When Ba3ZrTi2O9 [P4/mmm] (+3% biaxial strain in the (100) plane, other dimensions held) is calculated with DFT-PBEsol, the mean in-plane stress, positive in tension is 10.43 GPa.
When Mg3ZnO4 [Pm-3m] is calculated with hybrid DFT (HSE06), the calculated smallest direct gap is 5.241 eV.
We ran DFT (r2SCAN) on monoclinic As1 O8 Ta1 Y2 [Cm, monoclinic] (remark: doubtful: it includes the strain energy of another functional's geometry) and found that its formation energy is -2.92 eV/atom.
When hexagonal BAs (boron monoarsenide) [P-6m2, hexagonal] is calculated with rev-vdW-DF2, the shear modulus (Hill average) is 38.77 GPa, the Young's modulus (Hill average) is 95.78 GPa, the elastic constant C11 is 335.5 GPa, the elastic constant C12 is 97.77 GPa and the elastic constant C13 is -0.17 GPa. In the lab, BAs (cubic, F-43m) shows a Young's modulus of 388 GPa (single crystal). In the lab, BAs (zinc blende, F-43m) shows a shear modulus of 128 GPa (single crystal, from measured elastic constants).
When monoclinic Co1 Ni3 Si8 [C2/m, monoclinic] (+0.75% biaxial strain in the (010) plane) is calculated with GFN1-xTB (tight binding), the volume is 14.6 Å³/atom.
When Nb3Ge [Pm-3m] is calculated with DFT (r2SCAN), the volume is 17.3 Å³/atom. Experiment gives Nb3Ge (Pm-3n) a volume of 17.25 Å³/atom (diffraction).
We ran DFT (LDA) on tetragonal Mg1 O2 Zn1 [P4/mmm, tetragonal] (+1% uniaxial strain along [100]) and found that its lattice constant c is 4.175 Å, its density is 5.442 g/cm³, its mean distance to the nearest neighbour is 2.087 Å, its shortest distance from Mg to its first shell of neighbours is 2.087 Å, its longest distance from Mg to its first shell of neighbours is 2.109 Å and its mean transverse strain is -0.254 %.
We ran r2SCAN+D3(BJ) on tetragonal K1 Li1 Se1 [P4/nmm, tetragonal] (+1.6% uniaxial strain along [100], other dimensions held) and found that its calculated smallest direct gap is 3.298 eV.
We ran DFT-PBE on tetragonal Bi1 Cl6 Li1 Rb2 [P4/mmm, tetragonal] and found that its density is 3.080 g/cm³, its mean distance to the nearest neighbour is 2.823 Å, its lattice constant a is 5.384 Å, its lattice constant c is 11.15 Å and its mean distance from the Li site to its 6 nearest neighbours is 2.760 Å.
When tetragonal GeO (germanium(II) oxide) [P4/nmm, tetragonal] (at 1 GPa) is calculated with rev-vdW-DF2 (remark: without LO-TO splitting), the highest zone-center phonon frequency is 481 cm-1.
When PtPd3CuAl3 [P4mm] is calculated with DFT (r2SCAN), the density of states within about 0.2 eV of the Fermi level is 0.370 states/eV per atom.
We ran DFT-PBEsol on tetragonal Br6 Cs2 Hg1 In1 [P4/mmm, tetragonal] and found that its formation energy is -1.27 eV/atom.
When CdHgSTe [P3m1] is calculated with DFT-PBE, the volume is 31.3 Å³/atom.
We ran LDA+SOC on CuSnO2 [P4mm] (-2% uniaxial strain along [100]) and found that its calculated band gap is 0.00 eV.
We ran DFT-PBEsol on hexagonal ZnS (zinc(II) sulfide) [P63mc, hexagonal] and found that its volume is 19.2 Å³/atom. In experiments on ZnS (16-layer polytype, P63mc), the volume is 19.78 Å³/atom (diffraction).
When SnPt3 [Pm-3m] (on the lattice of VPt3) is calculated with DFT-PBEsol, the mean distance to the nearest neighbour is 2.735 Å and the mean distance from the Sn site to its 12 nearest neighbours is 2.735 Å.
When Sc2InAl2N5 [R3m] is calculated with DFT (r2SCAN), the formation energy is -1.32 eV/atom.
We ran PET-OMat-S (machine-learned potential) on trigonal Hf1 N3 Ti2 [P-3m1, trigonal] and found that its shear modulus (Hill average) is 147.3 GPa, its Young's modulus (Hill average) is 370.1 GPa, its elastic constant C11 is 434.5 GPa, its elastic constant C12 is 141.5 GPa, its elastic constant C13 is 174.6 GPa and its elastic constant C33 is 423.7 GPa.
When LuYCo4 [F-43m] (+2% uniaxial strain along [110]) is calculated with DFT-PBE, the density is 9.170 g/cm³, the mean distance to the nearest neighbour is 2.638 Å, the shortest distance from Y to its first shell of neighbours is 2.916 Å, the longest distance from Y to its first shell of neighbours is 3.098 Å and the mean transverse strain is -0.740 %.
We ran DFT-PBEsol on monoclinic Hf1 O8 Ti3 [P2, monoclinic] (+3% biaxial strain in the (001) plane, other dimensions held) and found that its hole mass (harmonic mean over directions) is 1.554 m_e, its energy relative to the unstrained cell is 25.31 meV/atom and its mean in-plane stress, positive in tension is 12.29 GPa.
We ran DFT-PBE on Ta3SbO10 [Amm2] and found that its formation energy is -2.39 eV/atom.
We ran PW91 on tetragonal Ba1 Ca1 O6 Ti2 [P4/mmm, tetragonal] and found that its calculated smallest direct gap is 2.188 eV.
We ran DFT (r2SCAN) on B33 CuZr and found that its density of states within about 0.2 eV of the Fermi level is 0.856 states/eV per atom.
When δ′-dititanium nitride (+1.6% biaxial strain in the (001) plane) is calculated with GFN1-xTB (tight binding), the volume is 12.4 Å³/atom. As measured, unstrained Ti2N (I41/amd) has a volume of 12.58 Å³/atom (diffraction).
We ran PBE0@PBE on rhombohedral Al2 Ga1 O6 Y1 [R32, rhombohedral] (R32 order with 0% unlike pairs) and found that its calculated band gap is 6.20 eV.
We ran RPBE on orthorhombic C1 Co2 O1 Pb1 [Fmmm, orthorhombic] (on the lattice of BaCo2CO) and found that its density of states within about 0.2 eV of the Fermi level is 0.520 states/eV per atom, its spin polarisation near the Fermi level is -2.44 % and its largest spin moment on one atom is 0.157 μB.
When tetragonal B2 Be3 O6 [P42/mnm, tetragonal] is calculated with DFT-PBEsol, the lattice constant a is 4.337 Å, the lattice constant c is 8.082 Å, the density is 3.160 g/cm³, the mean distance to the nearest neighbour is 1.541 Å, the shortest distance from O to its first shell of neighbours is 1.457 Å and the longest distance from O to its first shell of neighbours is 1.468 Å.
When MgAl3 [Cmmm] (+1.5% biaxial strain in the (001) plane) is calculated with DFT (r2SCAN), the volume is 17.5 Å³/atom.
We ran DFT-PBEsol on cubic Mg2C (magnesium methanide) [Fm-3m, cubic] (-1.2% uniaxial strain along [001]) and found that its density is 2.554 g/cm³, its mean distance to the nearest neighbour is 2.339 Å, its shortest distance from C to its first shell of neighbours is 2.339 Å, its longest distance from C to its first shell of neighbours is 2.339 Å and its mean transverse strain is 0.007 %. As measured, unstrained Mg2C (cubic, Fm-3m) has a density of 2.503 g/cm³.
When Ta2NbC3 [P-6m2] is calculated with DFT-PBEsol, the volume is 12.9 Å³/atom.
We ran DFT-PBEsol on PbSn4Se5 [I4/mmm] (+1.6% biaxial strain in the (001) plane) and found that its energy relative to the unstrained cell is 6.051 meV/atom and its mean in-plane stress, positive in tension is 2.211 GPa.
We ran RPBE on VNbC2 [P4/mmm] and found that its elastic constant C13 is 115.8 GPa, its elastic constant C33 is 621.7 GPa, its elastic constant C44 is 169.3 GPa, its Poisson's ratio (Hill average) is 0.218, its longitudinal speed of sound in a polycrystal is 9.058 km/s and its transverse speed of sound in a polycrystal is 5.442 km/s.